Simulation summary

When tetragonal SrHfO3 (space group I4/mcm) is calculated with r2SCANh, the calculated least direct gap is 5.61 eV and the density is 7.66 g/cm³. Experimentally, SrHfO3 (Pnma) has a band gap of 6.1 eV (film, spectroscopic ellipsometry). Experimentally, SrHfO3 (perovskite) has a density of 7.74 g/cm³ (from unit-cell volume).
We ran HSE on Ac1 K1 O8 S2 (space group P-42m) and found that its calculated least direct gap is 7.13 eV.
We ran HSE on LiCaAlF6 (space group P31c) and found that its calculated least direct gap is 9.75 eV, its density is 2.81 g/cm³ and its energy above competing phases is 36 meV/atom. As measured, LiCaAlF6 (P-31c) has a band gap of 12.65 eV (single crystal, synchrotron VUV reflection and luminescence excitation spectra). As measured, LiCaAlF6 (trigonal, P-31c) has a density of 2.99 g/cm³ (300 K).
When Al1 F7 K1 La1 (space group P212121) is calculated with r2SCANh, the calculated least direct gap is 8.79 eV, the density is 4.04 g/cm³ and the energy above competing phases is 21 meV/atom.
We ran HSE on LaSe2 (space group P21/c) and found that its calculated least direct gap is 1.23 eV.
We ran HSEsol on Ag1 Hg2 In1 Te4 (space group I-42m) and found that its calculated least direct gap is 0.44 eV, its density is 7.05 g/cm³ and its energy above competing phases is 0 meV/atom.
We ran HSE on Br6 K3 Lu1 (space group R3) and found that its calculated least direct gap is 5.80 eV.
When N2 Se1 Zr2 (space group P63/mmc) is calculated with HSE, the calculated least direct gap is 2.49 eV.